Calculated properties

PBEsol gives Ag5CuSn2 [Pm] (+1% uniaxial strain along [100]) a maximum first-shell bond length around tin of 3.001 angstrom and an average Poisson strain of -0.360 %.

r2SCAN gives Cu3SbSe4 [R3m] (at 1.5 GPa) a V/N of 22.2 Å³/atom. Experiment gives Cu3SbSe4 (I-42m) at ambient pressure a volume of 22.59 Å³/atom (diffraction).

LAK predicts that ReSe₄W [P-6m2] has a density of states within about 0.2 eV of the Fermi energy of 0.323 states/eV per atom, a spin polarisation of the electronic states near the Fermi level of 99.75 % and a largest local magnetic moment (spin contribution) of 1.121 μB.

LDA gives WMoSSe3 [P3m1] a calculated electronic band gap of 0.68 eV.

PBEsol predicts that Bi2MnFeO6 [R3] (-1% biaxial strain in the (0001) plane) has a V/N of 11.6 Å³/atom.

r2SCAN gives NbO₆Pb₂Y [Fm-3m] an average electron effective mass of 0.30 mₑ.

PBE gives Ba₂O₆PbTi [Fm-3m] (remark: without LO-TO splitting) a highest Γ-point phonon frequency of 694 cm^-1.

r2SCAN predicts that clinoenstatite (MgO₃Si) [P2₁/c] has a lattice constant a of 9.375 angstrom, a b lattice parameter of 8.810 angstrom, a c lattice constant of 5.166 angstrom, a crystallographic density Dx of 3.212 g/cm^3, an average nearest-neighbour interatomic distance of 1.692 angstrom and an angle β between the conventional lattice vectors a and c of 103.3 deg. In the lab, MgO3Si (P21/c) shows a = 9.619, b = 8.832, c = 5.177 Å (on the paper's own axes) and a density of 3.19 g/cm³ (clinoenstatite, theoretical density).